First-principles data

Task: estimate the hybrid DFT (HSE06) result for D024 Pd3Zr.
Answer: enthalpy of formation -0.97 eV atom⁻¹
In experiments on it, the formation enthalpy is -338 kJ/mol.

Q: What does PBE+D3 give for trirutile O6Ta2Zn?
A: The enthalpy of formation is -2.54 eV atom⁻¹.

Task: estimate the r2SCAN+D4 result for antifluorite ORb2 in Fm-3m, cubic.
Answer: enthalpy of formation -1.08 eV atom⁻¹
In experiments on it, the formation enthalpy is -339 kJ/mol (298 K).

Task: estimate the DFT (PBEsol) result for As2U in P4/nmm, tetragonal.
Answer: enthalpy of formation -0.62 eV atom⁻¹
Experiment gives As2U (P4/nmm) a formation enthalpy of -251 kJ/mol, or -0.8671 eV/atom (298 K).

Task: estimate the revPBE+D3 result for auricupride (AuCu3).
Answer: enthalpy of formation -0.02 eV atom⁻¹
Experimentally, it has a formation enthalpy of -26.8 kJ/mol (L12).

Q: What does MS2 give for L12 Rh3Zr?
A: The enthalpy of formation is -0.72 eV atom⁻¹.

Q: What does r2SCAN+rVV10 give for Bi2Cl3Cs3I6 in P-3m1, trigonal?
A: The enthalpy of formation is -1.32 eV atom⁻¹.

Q: What does rev-vdW-DF2 give for Y3Fe5O12 in Ia-3d?
A: The enthalpy of formation is -2.34 eV atom⁻¹.
In experiments on it, the formation enthalpy is -4980 kJ/mol, or -2.58 eV/atom (cubic garnet, powder, 298 K, oxide melt drop solution calorimetry).

Q: What does rev-vdW-DF2 give for InNaSe2 in R-3m, rhombohedral?
A: The enthalpy of formation is -0.81 eV atom⁻¹.

Task: estimate the r2SCAN+rVV10 result for Ag8Se6Sn in Pmn21, orthorhombic (remark: it relaxed far from the starting structure).
Answer: enthalpy of formation -0.19 eV atom⁻¹
When it is measured, the formation enthalpy is -320 kJ/mol (from the EMF of concentration cells).

Q: What does rVV10 give for BiMn2O5 in Pbam, orthorhombic?
A: The enthalpy of formation is -1.80 eV atom⁻¹.

Task: estimate the DFT (r2SCAN) result for CrB-type ScSi.
Answer: enthalpy of formation -0.87 eV atom⁻¹

Q: What does DFT (PBE) give for Ba4NaO12Sb3 in Im-3m, cubic?
A: The enthalpy of formation is -2.10 eV atom⁻¹.

Task: estimate the DFT (r2SCAN) result for BeBr2 in Ibam.
Answer: enthalpy of formation -1.16 eV atom⁻¹
Experiment gives it a formation enthalpy of -88.4 kcal/mol, or -1.28 eV/atom (298 K).

Task: estimate the rev-vdW-DF2 result for δ-CsI3Pb in Pnma, orthorhombic.
Answer: enthalpy of formation -1.06 eV atom⁻¹
Experiment gives it a formation enthalpy of -538.9 kJ/mol (solution calorimetry in DMSO).

Q: What does DFT (r2SCAN) give for cementite (Fe3C) in Pnma?
A: The enthalpy of formation is 0.16 eV atom⁻¹.
When it is measured, the formation enthalpy is 5.98 kcal/mol (orthorhombic, 298 K).

Task: estimate the SCAN result for Mn2Nb in P63/mmc, hexagonal.
Answer: enthalpy of formation -0.05 eV atom⁻¹
In experiments on it, the formation enthalpy is -45.2 kJ/mol, or -0.156 eV per atom (at 298 K, by drop calorimetry).

Q: What does LAK give for filled skutterudite CeP12Ru4?
A: The enthalpy of formation is -0.67 eV atom⁻¹.

Task: estimate the vdW-DF3-opt2 result for HgO4S in Pmn21, orthorhombic.
Answer: enthalpy of formation -1.10 eV atom⁻¹
In experiments on it, the formation enthalpy is -707.5 kJ/mol (298 K).

Task: estimate the r2SCAN+D4 result for Cl5Pb2Rb in P21/c, monoclinic.
Answer: enthalpy of formation -1.68 eV atom⁻¹

Q: What does r2SCAN, corrected for spin-orbit coupling give for CaO5Te2 in P21/c, monoclinic?
A: The enthalpy of formation is -1.74 eV atom⁻¹.

Task: estimate the hybrid DFT (HSE06) result for B21W5 in P63/m, hexagonal.
Answer: enthalpy of formation -0.23 eV atom⁻¹

Q: What does revTPSS give for rock-salt SrS in Fm-3m?
A: The enthalpy of formation is -2.27 eV atom⁻¹.
Experimentally, it has a formation enthalpy of -473 kJ/mol, or -2.45 eV/atom (298 K, thermochemical tables).

Q: What does DFT (r2SCAN) give for TaFe2 in P63/mmc?
A: The enthalpy of formation is -0.08 eV atom⁻¹.
In the lab, it shows a formation enthalpy of -13.8 kcal/mol (298 K).